Simulation summary

[PBEsol] cubic CaZrH6 [Fm-3m, cubic]: elastic constant C44 = 2.92 GPa, Poisson's ratio (Hill average) = 0.336
[r2SCAN] triclinic TaV2Ru3Co3Pt3 [P-1, triclinic]: density = 14.11 g/cm³, mean distance to the nearest neighbour = 2.578 Å, lattice constant a = 5.215 Å, lattice constant b = 5.353 Å, lattice constant c = 6.500 Å, mean distance from V to its 12 nearest neighbours = 2.647 Å
[PET-OMat-S (machine-learned potential)] cubic LiLaScCd [F-43m, cubic]: formation energy = -0.08 eV per atom
[r²SCAN+D3(BJ)+SOC] orthorhombic AgCNS [Pnnm, orthorhombic]: theoretical band gap = 2.77 eV; vs lab value: AgCNS (C2/c): band gap = 3.4 eV (powder, nanostructure, diffuse reflectance)
[r2SCAN] thortveitite-type Y2Si2O7 (remark: without LO-TO splitting): highest zone-center phonon = 1082 cm⁻¹
[SevenNet-0+D3(BJ) (machine-learned potential)] monoclinic YInO3 [Cm, monoclinic]: formation energy = -2.62 eV per atom
[PBEsol] tetragonal Rb4Li4Te3Se [I4mm, tetragonal]: volume = 30.0 Å³ per atom
[HSE06] orthorhombic Sc3AlN [Cmmm, orthorhombic]: theoretical band gap = 0.00 eV
[r2SCAN] orthorhombic In5N4As [Imm2, orthorhombic]: lowest optical phonon at the zone centre (negative if imaginary) = 58.28 cm⁻¹
[HSE06] orthorhombic In2Ga3P3Te2Se [Pmm2, orthorhombic]: theoretical band gap = 1.02 eV
[PBEsol] tetragonal CaSiAs2 [I-42d, tetragonal]: lowest optical phonon at the zone centre (negative if imaginary) = 56.50 cm⁻¹
[PBEsol] rhombohedral ordered InAs0.8Sb0.2 [R3m, rhombohedral], at 0.5 GPa (remark: without LO-TO splitting): highest zone-center phonon = 219 cm⁻¹
[LDA] hcp Ru [P63/mmc, hexagonal]: density of states within about 0.4 eV of the Fermi level = 0.781 states/eV per atom
[optB86b-vdW] monoclinic Ga3AlNAs3 [Pm, monoclinic]: volume = 19.5 Å³ per atom
[LDA] cubic MgTiCuZn [F-43m, cubic]: density of states within about 0.2 eV of the Fermi level = 0.512 states/eV per atom, mean Fermi velocity = 4.255 10⁵ m/s
[MACE-MPA-0 (machine-learned potential)] rhombohedral NaScPb2O6 [R3, rhombohedral], +1% biaxial strain in the (10-10) plane, other dimensions held: energy relative to the unstrained cell = 1.766 meV/atom, mean in-plane stress, positive in tension = 1.981 GPa